First-principles data

According to PBE, orthorhombic TiW<sub>3</sub> (Cmmm) has a density of states within about 0.2 eV of the Fermi level of 0.762 states/eV per atom and a mean Fermi velocity of 4.751 10⁵ m/s.

At the AM05 level, Ti2RuFeO6 (R3) shows a density of states within about 0.2 eV of the Fermi level of 0.551 states/eV per atom, a spin polarisation near the Fermi level of -92.61 % and a largest spin moment on one atom of 3.462 μB.

At the PET-OMAD-S (machine-learned potential) level, orthorhombic ordered In<sub>0.4</sub>Sc<sub>0.6</sub>N (Immm) (remark: without LO-TO splitting) shows a highest zone-center phonon of 601 cm⁻¹.

At the PBEsol level, SnGeSi10 (Cm) (-2% biaxial strain in the (100) plane) (remark: doubtful: the gap is so narrow that the bands may be inverted) shows a hole mass (harmonic mean over directions) of 0.206 m_e.

According to PBE, orthorhombic FeGe<sub>2</sub> (Fmmm) has a density of states within about 0.4 eV of the Fermi level of 0.450 states/eV per atom and a largest spin moment on one atom of 1.354 μB. Experiment gives FeGe2 (I4/mcm) an ordered moment of 1 μB (for Fe, 4.2 K, approximate).

At the revPBE level, trigonal Al<sub>3</sub>AsGa<sub>3</sub>P<sub>5</sub> (P3m1) shows a hole mass (harmonic mean over directions) of 0.344 m_e.

According to PBE, orthorhombic O<sub>5</sub>Ta<sub>2</sub> (Pmmn) (+0.75% isotropic strain within the (010) plane) has a hole mass (harmonic mean over directions) of 2.362 m_e, an energy relative to the unstrained cell of 1.290 meV/atom and a mean in-plane stress, positive in tension of 2.134 GPa.

At the PBEsol level, orthorhombic AsBGaN (Pmn2<sub>1</sub>) (in the GaBNP lattice) shows a computed smallest direct gap of 0.925 eV.

At the PBEsol level, CrNiF4 (Cmmm) (remark: not the ground state) shows a formation energy of -1.90 eV per atom.

At the PBEsol level, rhombohedral ordered AlAs<sub>0.5</sub>Sb<sub>0.5</sub> (R3m) shows a bulk modulus of 61 GPa.

According to AM05, tetragonal O<sub>6</sub>RuSnSr<sub>2</sub> (I4/m) has a density of states within about 0.2 eV of the Fermi level of 0.436 states/eV per atom, a spin polarisation near the Fermi level of -98.24 % and a largest spin moment on one atom of 1.032 μB.

At the PBE level, rhombohedral K<sub>4</sub>P<sub>2</sub>Zn (R-3m) (under biaxial strain of +1% in the (0001) plane, other dimensions fixed) shows a mean distance to the nearest neighbour of 2.855 Å, a shortest distance from Zn to its first shell of neighbours of 2.226 Å and a longest distance from Zn to its first shell of neighbours of 2.226 Å.

At the MACE-MPA-0 (machine-learned potential) level, AlB2-type B<sub>2</sub>Ti (P6/mmm) shows a lowest optical phonon at the zone centre (negative if imaginary) of 439.0 cm⁻¹.

At the r2SCAN level, vacancy-ordered double perovskite Br<sub>6</sub>Rb<sub>2</sub>Sn shows an electron effective mass of 0.37 electron masses.

According to PBEsol, monoclinic ordered Ga<sub>0.2</sub>Al<sub>0.8</sub>P (Cm) (-1% isotropic strain within the (001) plane) has a hole mass (harmonic mean over directions) of 0.323 m_e, an energy relative to the unstrained cell of 2.049 meV/atom and a mean in-plane stress, positive in tension of -1.567 GPa.

According to PBE, PtRuCo2Si8 (Pmm2, no. 25) has a density of 6.203 g/cm³, a mean distance to the nearest neighbour of 2.344 Å, a lattice constant a of 3.835 Å, a lattice constant b of 5.678 Å, a lattice constant c of 7.852 Å and a mean distance from the Pt site to its 8 nearest neighbours of 2.506 Å.

According to HSE03, BaSrHfTiO6 (Pmmm) (+1% biaxial strain in the (100) plane) has a computed band gap of 3.62 eV.

According to HSE06, trigonal Ca<sub>2</sub>HN (P-3m1) has a computed band gap of 2.59 eV.

According to PBE, tetragonal NbO<sub>8</sub>ScSi<sub>2</sub> (I-4m2) has an elastic Debye temperature of 739.9 K.

At the HSE06 level, Ga7P4Sb3 (Cm) (Cm order with 48% unlike pairs) (remark: doubtful: it includes the strain energy of another functional's geometry) shows an energy relative to the Cm order with 52% unlike pairs of -2.974 meV/atom.

At the PBE+D3(BJ) level, monoclinic CdO<sub>6</sub>Sn<sub>5</sub> (Cm) shows a mean distance from the Cd site to its 4 nearest neighbours of 2.341 Å.

According to PBEsol, cubic AlGe<sub>2</sub>O<sub>6</sub>Ta (Fm-3m) has a computed smallest direct gap of 1.993 eV.

At the LDA level, monoclinic Au<sub>2</sub>P<sub>3</sub> (C2/m) (pressurized to 6 GPa) shows a volume of 17.2 Å³ per atom. Measurements on Au2P3 (C2/m) at ambient pressure find a volume of 18.77 Å³/atom (diffraction).

According to PBEsol, orthorhombic In<sub>2</sub>O<sub>3</sub> (Fdd2) has a volume of 12.3 Å³ per atom. In experiments on In2O3 (R-3c), the volume is 12.61 Å³/atom (diffraction).

According to RPBE, orthorhombic S<sub>5</sub>Ta<sub>2</sub> (Pbam) (remark: doubtful) has a hole mass (harmonic mean over directions) of 0.674 m_e.

According to LDA, delta-MoN (P6<sub>3</sub>mc) has a computed band gap of 0.00 eV. Experimentally, it has a band gap of 0 eV (hexagonal, ordered, a metal, no gap).

At the PBE level, trigonal AlAsIn<sub>2</sub>Sb<sub>2</sub> (P3m1) (+0.8% isotropic strain within the (0001) plane) shows an energy relative to the unstrained cell of 1.116 meV/atom and a mean in-plane stress, positive in tension of 0.695 GPa.

At the r2SCAN level, cubic FeS<sub>3</sub>Sc (Pm-3m) (remark: doubtful: it includes the strain energy of another functional's geometry) shows a formation energy of -0.52 eV per atom.

At the HSE06@PBE level, rhombohedral ordered RbO<sub>3</sub>I<sub>0.5</sub>Br<sub>0.5</sub> (R3m) (under biaxial strain of +1.5% in the (10-10) plane, other dimensions fixed) shows a computed smallest direct gap of 4.734 eV.

According to r2SCAN, Heusler Co<sub>2</sub>SnZr (Fm-3m) has an elastic constant C12 of 114.8 GPa, an elastic constant C44 of 101.3 GPa, a largest spin moment on one atom of 1.242 μB, a Poisson's ratio (Hill average) of 0.271, a longitudinal speed of sound in a polycrystal of 5.596 km/s and a transverse speed of sound in a polycrystal of 3.137 km/s.

At the PET-OMAD-S (machine-learned potential) level, tetragonal ordered Cu<sub>2</sub>Sb<sub>0.5</sub>As<sub>0.5</sub> (P4mm) (under uniaxial strain of -1% in the [100] direction) shows an energy relative to the unstrained cell of 0.483 meV/atom and a uniaxial stress, positive in tension of -1.013 GPa.

According to r2SCAN, hexagonal BCo<sub>4</sub>Y (P6/mmm) has a density of states within about 0.4 eV of the Fermi level of 0.880 states/eV per atom, a spin polarisation near the Fermi level of -57.59 % and a largest spin moment on one atom of 1.899 μB. Measurements on BCo4Y (P6/mmm) find an ordered moment of 1.6 μB (powder, for Co, neutron diffraction).